Simulation summary

PET-MAD-S 1.6 (machine-learned potential) gives YGaN2 (P4/mmm) a cell volume per atom of 12.6 Å³ per atom.
PET-MAD-S 1.6 (machine-learned potential) gives ordered Hf0.5Ti0.5B (Pmc2_1) (+1% strain applied along the [100] axis) a cell volume per atom of 11.9 Å³ per atom.
r2SCAN gives Nb4CN2 (I4/mmm) a cell volume per atom of 12.2 Å³ per atom.
PBE gives Rb4PCl (P-6m2) a cell volume per atom of 39.0 Å³ per atom.
MACE-MPA-0 (machine-learned potential) gives ordered ZnS0.6Se0.4 (R3m) a cell volume per atom of 21.6 Å³ per atom.
PBE predicts that Mg2ZrSiO6 (R3) has a cell volume per atom of 10.3 Å³ per atom.
PBEsol gives Cd2CaAs2 (P-3m1) a cell volume per atom of 23.5 Å³ per atom. Experiment gives it a volume of 23.99 Å³/atom (diffraction).
PBE predicts that RuTa2CN2 (Cm) has a cell volume per atom of 11.7 Å³ per atom.
LDA predicts that AlB2N2P (Cm) has a cell volume per atom of 12.0 Å³ per atom.
PBEsol gives Nb2Ru3HfN6 (P3m1) a cell volume per atom of 10.3 Å³ per atom.
r2SCAN predicts that Na2FeO4 (Cmcm) (no spin) has a cell volume per atom of 13.2 Å³ per atom.
PBEsol predicts that NbTa2Si6 (C222) (-1.2% strain applied along the [010] axis) has a cell volume per atom of 14.3 Å³ per atom.
CHGNet 0.3.0 (machine-learned potential) predicts that ordered ZnSe0.5Te0.5 (R3m) (+1% strain applied along the [0001] axis) has a cell volume per atom of 26.6 Å³ per atom.
PBEsol predicts that ZrAl2PbO6 (I-42m) (at 5 GPa) has a cell volume per atom of 10.1 Å³ per atom.
PBE gives Zn5SSe2Te2 (R3m) (-1.2% strain applied along the [11-20] axis) a cell volume per atom of 25.1 Å³ per atom.
PBEsol predicts that Sn2CaSrO6 (Fm-3m) (at 7.5 GPa) has a cell volume per atom of 12.6 Å³ per atom.